According to DFT-r2SCAN, infinite-layer CuSrO$_{2}$ (space group #123) (P = 2 GPa) has a cell length a of 3.891 Å, a unit cell dimension c of 3.418 Å, a calculated density of 5.875 g/cm3, a mean nearest-neighbour distance of 2.107 Å, a minimum first-shell coordination distance d$_{min}$ of O of 1.946 Å and a first-shell O bond distance (max.) of 1.946 Å. In the lab, CuSrO2 (Cmcm) at ambient pressure shows a density of 5.32 g/cm³ (single crystal, X-ray density). In the lab, CuSrO2 (P4/mmm) shows a = 3.925 Å (synthesised at high pressure and temperature).
According to DFT-PBEsol, GaInNi$_{12}$Fe$_{2}$ (space group #139) has an electronic density of states near the Fermi level (within about 0.4 eV) of 0.824 states/eV per atom, a spin polarization near the Fermi level of -36.03 % and a largest single-site spin moment (m$_{max}$) of 2.810 μ_B.
According to DFT-PBEsol, NiAs-type NbS (space group P63/mmc) (-3% uniaxial strain along [1-100]) has a volume per atom of 15 Å³ per atom. Experiment gives unstrained NbS (P63/mmc) a volume of 15.42 Å³/atom (diffraction).
At the DFT-PBEsol level, MnPt3O6 (space group Cmmm) (remark: not the ground state) shows a heat of formation of -0.8 eV/atom.
At the PBEsol+SOC level, CuCo (space group #51) (P = 20 GPa) shows an electronic density of states near the Fermi level (within about 0.2 eV) of 0.940 states/eV per atom, a largest single-site spin moment (m$_{max}$) of 1.503 μ_B and a largest absolute orbital contribution to an atom's magnetic moment of 0.082 μ_B.
At the MS-PBEl level, C$_{2}$N$_{2}$Se$_{3}$ (space group #62) (remark: doubtful: it includes the strain energy of another functional's geometry) shows a heat of formation of 0.5 eV/atom.
According to HSE06+D3(BJ), C$_{3}$H$_{6}$S (space group #14) (P = 1.5 GPa) has an electron effective mass of 2.80 m_e.
According to DFT (LDA), a nanosheet of Ge$_{2}$SeTe (uniaxial Δa/a$_{0}$ = +3% at fixed transverse dimensions, with a the shortest lattice vector) has an electron effective mass of 0.10 m_e.
According to LMBJ, AlGaBSb$_{3}$ (space group #9) (ordering with P1 symmetry, 71% of pairs unlike) has an electron effective mass of 0.30 m_e.
According to DFT-PBEsol, Ni$_{3}$PtGe$_{4}$ (space group #6) has an electronic density of states near the Fermi level (within about 0.2 eV) of 0.317 states/eV per atom.
According to DFT-PBEsol, ZnCdSe$_{2}$ (space group #26) has a calculated E$_{g}$ (direct) of 0.788 eV. As measured, ZnCdSe2 (alloy, F-43m) has a band gap of 2.1 eV (experimental value quoted from Adachi's 2009 compilation).
At the HSE06+D3 level, C$_{34}$H$_{44}$ (space group #2) (P = 1.5 GPa) shows a calculated band gap of 2.1 eV.
According to MN12-SX, PbSrK$_{2}$Si$_{2}$O$_{7}$ (space group #143) has a threshold energy for strong absorption (10 per micrometer) of 4.898 eV, a 589 nm reflectivity of 7.490 %, a refractive index at 589 nm of 1.754, an optical extinction coefficient at a wavelength of 589 nm of 0.000, a refractive index at 193 nm of 1.926 and an optical extinction coefficient at a wavelength of 193 nm of 0.559.
At the TM level, RuCu3Al4 (space group P4/mmm) shows a heat of formation of -0.3 eV/atom.
According to DFT (LDA), PtSnTi$_{2}$S$_{8}$ (space group #10) has an electronic density of states near the Fermi level (within about 0.4 eV) of 0.272 states/eV per atom.
According to r2SCAN+D3(BJ), Sn$_{2}$NbS$_{2}$Se$_{4}$ (space group #156) has a volume per atom of 24 Å³ per atom.
At the mBJ level, MgSrO$_{4}$ (space group #5) ((100) plane strained biaxially by +1.5%) shows a direction-averaged hole mass m$_{h}$ (harmonic mean) of 2.342 m_e and a median energy of optical excitations of 11.97 eV.
According to rev-vdW-DF2, 3R-MoSe2 (space group R3m) (-2% uniaxial strain along [0001]) has a volume per atom of 20 Å³ per atom.
According to PBEsol+D3(BJ), CdGaCsCl$_{6}$ (space group #149) has a heat of formation of -1.5 eV/atom.
At the PET-OMAD-S (machine-learned potential) level, Zr$_{3}$W$_{2}$C$_{5}$ (space group #166) shows a heat of formation of -0.5 eV/atom.
At the DFT-PBEsol level, RbNa2P (space group Pmmn) (remark: without LO-TO splitting) shows a maximum zone-center phonon frequency (no LO-TO splitting) of 227 cm^-1.
At the HSE06+D3(BJ) level, AsOF (space group P21) shows a calculated E$_{g}$ (direct) of 5.520 eV and a direction-averaged hole mass m$_{h}$ (harmonic mean) of 1.658 m_e.
At the PET-OMat-S (machine-learned potential) level, Ir$_{7}$OsNi$_{2}$Fe$_{2}$ (space group #35) shows a volume per atom of 14 Å³ per atom.
At the optB88-vdW level, Pd$_{2}$Ta (space group #71) shows a volume per atom of 16 Å³ per atom. In experiments on it, the volume is 15.36 Å³/atom (diffraction).
At the DFT-r2SCAN level, In$_{2}$Co$_{3}$ (space group #123) shows a magnetic moment per atom of 0.8 Bohr magnetons per atom.
According to DFT-HSE06, V$_{2}$Se$_{3}$Te (space group #160) (in the Mo$_{2}$Se$_{3}$Te lattice) has a calculated band gap of 0.0 eV.
According to DFT-r2SCAN, Ga$_{2}$Ag$_{2}$Y (space group #139) (in the YAg$_{2}$Si$_{2}$ lattice) has an electronic density of states near the Fermi level (within about 0.2 eV) of 0.507 states/eV per atom, a Hill shear modulus of 30.96 GPa, a Young's modulus (Voigt–Reuss–Hill average) of 85.60 GPa, a C$_{11}$ of 135.2 GPa, a C$_{12}$ of 111.8 GPa and a C$_{13}$ of 110.4 GPa.
According to DFT-r2SCAN, Rh6PtCu (space group C2/m) has an electronic density of states near the Fermi level (within about 0.2 eV) of 1.199 states/eV per atom.
At the SevenNet-l3i5 (machine-learned potential) level, ZnPt (space group #59) shows a heat of formation of -0.5 eV/atom.
According to SCAN+rVV10, Ag$_{3}$AsS$_{4}$ (space group #31) (P = 1.5 GPa) has a calculated band gap of 0.8 eV.
According to DFT (LDA), ZrS$_{3}$ (space group #11) ([001]–[010] shear strain: +6.75%) has a calculated E$_{g}$ (direct) of 1.007 eV. As measured, unstrained ZrS3 (ZrSe3 type, P21/m) has a smallest direct gap of 2.57 eV (single crystal, E perpendicular to b, optical absorption).
According to DFT-PBEsol, Ga3Al4P6As (space group R3m) has a calculated band gap of 1.0 eV.